DFT results

Measurements on ZnO (P63mc) find a volume of 11.80 Å³/atom (diffraction). When wurtzite zinc oxide in P6₃mc is calculated with GGA-PBE, the mean atomic volume is 12.4 Å3/atom.
When LiBiO3 in R-3c (+1% biaxial strain in the (0001) plane) is calculated with MACE-MPA-0 (machine-learned potential), the mean atomic volume is 12.6 Å3/atom.
When ordered Hf₀.₂₅Zr₀.₇₅O₂ in I4̄2m (12 GPa) is calculated with GGA-PBEsol, the mean atomic volume is 10.5 Å3/atom.
As measured, unstrained Na2Si2O5 (P21/c) has a volume of 12.80 Å³/atom (diffraction). When Na₂Si₂O₅ (sodium disilicate) in P4/mmm (+0.5% (100) biaxial strain) is calculated with DFT-LDA, the mean atomic volume is 9.4 Å3/atom.